Computed values

- Cs$_2$NaScCl$_6$ double perovskite (space group No. 225), +1% (001) biaxial strain: DFT-PBEsol (remark: doubtful) directionally averaged hole effective mass (harmonic mean) 1.712 mₑ
- B5PAs3Sb (space group R3m), +2% biaxial strain in the (10-10) plane: hybrid DFT (HSE06) calculated E$_{gap}$ 0.8 eV
- ZnSe (space group No. 194): MACE-MPA-0 (machine-learned potential) volume per atom 19 A^3/atom [observed: ZnSe (F-43m): volume = 22.55 Å³/atom (diffraction)]
- Li$_2$SnTe$_3$ (space group No. 44): PET-OMAD-S+D3(BJ) (machine-learned potential) volume per atom 30 A^3/atom
- LiTaO3 (space group R-3c): DFT-PBEsol volume per atom 11 A^3/atom [observed: LiTaO3 (R3c): volume = 10.56 Å³/atom (diffraction)]
- Na$_2$MnI$_6$ (space group No. 225): HSEsol max. atomic spin moment m$_s$ 4.038 μB
- CaPbHgO$_2$Cl$_2$ (space group No. 8): DFT-PBEsol calculated direct band gap 2.769 eV
- LiAl$_2$ (space group No. 225): DFT (LDA) volume per atom 17 A^3/atom
- Ca$_2$IrAlO$_6$ (space group No. 12), same cell size and shape as Ca$_2$IrGaO$_6$: DFT-PBEsol density of states N(E) averaged over approximately E$_F$ ± 0.2 eV 0.569 states/eV per atom, spin polarisation near the Fermi level -14.11 %, max. atomic spin moment m$_s$ 0.580 μB
- Fe$_3$Au$_8$ (space group No. 12), non-spin-polarized: r2SCAN+rVV10 total energy with respect to the ferromagnetically initialised solution 1935 meV per Fe atom
- VCrPt$_6$ (space group No. 123), +1.5% (001) biaxial strain: DFT-PBEsol (remark: doubtful) E$_{strained}$ − E$_{unstrained}$ 7.197 meV atom⁻¹
- EuI$_2$ (space group No. 62): DFT (r2SCAN) volume per atom 42 A^3/atom [observed: volume = 41.82 Å³/atom (293 K, diffraction)]